## trigonal CoTi2Te5 in P3m1
r2SCAN+rVV10 results
ρ: 6.39 g/cm3
signed distance to the hull of all other phases (positive above): 36 meV/atom
cohesive energy: 4.04 eV/atom
density of states at the Fermi level: 0.47 per eV per atom

## Ba2GaSe3 in C2/c
r2SCAN results
atomic volume: 32.6 Å3/atom

## CrRhSn2 in P-4n2
r2SCAN results
enthalpy of formation: -0.07 eV/atom

## tetragonal Ti2Fe3IrSi2 in I-42d
r2SCAN results
largest site-resolved magnetic moment: 0.96 Bohr magnetons
volume magnetization μ_0M: 0.00 T
lowest energy among non-FM spin configurations, referenced to FM: -26.2 meV per magnetic atom

## hexagonal FeInO3
r2SCAN+U+rVV10 results
atomic volume: 11.7 Å3/atom
measured: volume 11.67 Å³/atom (296 K, diffraction)

## Na2Li4Ti4Te9 in P3m1
r2SCAN results
remark: the magnetic order is undecided
net spin moment: 0.22 μ_B/atom

## cubic TiMnRu2(100) in Fm-3m
r2SCAN results
surface energy σ: 2.61 J/m2

## MgNpTiO6 in P42nm
r2SCAN results
largest site-resolved magnetic moment: 1.02 Bohr magnetons
volume magnetization μ_0M: 0.00 T
lowest energy among non-FM spin configurations, referenced to FM: -0.7 meV per magnetic atom